First-principles data

| crystal | space group | case | theory | volume [Å³ per atom] | experiment |
|---|---|---|---|---|---|
| ZnTe | P6422 | -3% biaxial strain in the (10-10) plane | AM05 | 24 | unstrained ZnTe (F-43m): volume 28.22 Å³/atom (diffraction) |
| Co2 Fe5 Ni1 | R3m | +1.2% biaxial strain parallel to (0001) | PET-OMat-S (machine-learned potential) | 12 | - |